Calculated properties

Compound & Space group & System & Theory & Remark & Calculated smallest valence-to-conduction band gap at the same k-point [eV] & measured \\
\hline
alpha-HAlO$_{2}$ & - & - & HSE06 hybrid DFT & - & 7.380 & - \\
BiCuSeO & P4/nmm, #129 & - & HSEsol & - & 1.095 & - \\
cadmium zinc sulfide (CdZn$_{2}$S$_{3}$) & I-4m2, #119 & (100) surface, 3.9-Å-thick slab & HSE06@PBE & - & 3.391 & - \\
gallium aluminum phosphide (GaAl$_{2}$P$_{3}$) & Cc, #9 & (010) surface, 17.5-Å-thick slab & HSE06@PBE & - & 2.354 & - \\
Al$_{3}$As$_{2}$Sb & P3m1, #156 & (11-20) surface, 6.2-Å-thick slab & HSE06@PBE & - & 0.703 & - \\
AlBAs2 & R3m & (11-20) surface, 7.4 Å film & r2SCAN meta-GGA & - & 1.232 & - \\
GaPO4 & I-4 & (100) surface, 4.9 Å film & WC & - & 3.093 & bulk GaPO4 (P3121): band gap 7.1 eV \\
polar orthorhombic hafnium(IV) oxide & Pca2$_{1}$, #29 & (100) surface, 5.3-Å-thick slab & HSE06@PBE & - & 5.878 & bulk HfO2 (monoclinic, P21/c): smallest direct gap 5.61 eV (powder, 300 K, diffuse reflectance) \\
wurtzite zinc monoxide & P6$_{3}$mc, #186 & (10-10) surface, 8.5-Å-thick slab & HSE06@PBE & - & 2.618 & bulk ZnO (wurtzite, P63mc): band gap 3.4 eV (300 K) \\
MgZnO2 & P4/mmm & (110) surface, 4.2 Å film & PBE+D3 & - & 2.707 & MgZnO2 (alloy, P63mc): band gap 4.5 eV (film) \\
β-ruthenium tetraphosphide & P-1, #2 & (010) surface, 13.2-Å-thick slab & r2SCAN meta-GGA & - & 0.468 & bulk RuP4 (h, triclinic, P-1): band gap 0.64 eV (powder, 400 to 550 K, thermal gap, twice the resistivity activation energy, resistivity vs temperature) \\
GaAlN2 & Pmc21 & (010) surface, 10.9 Å film & PBE0@PBE & - & 4.395 & - \\
rhombohedral diindium trioxide & - & (0001) surface, 4.9-Å-thick slab & GLLB-SC & - & 3.109 & bulk In2O3 (Ia-3): band gap 2.6 eV \\
Nb2CO2Se & P21 & - & GGA-PBEsol & doubtful: the gap is so narrow that the bands may be crossed or inverted & 0.156 & - \\
RbKBrI & P4/mmm, #123 & - & HSE03 & - & 4.801 & - \\
BiSbS2I2 & Pmn21 & sheet, 1 layer & HSE06 hybrid DFT & - & 2.407 & - \\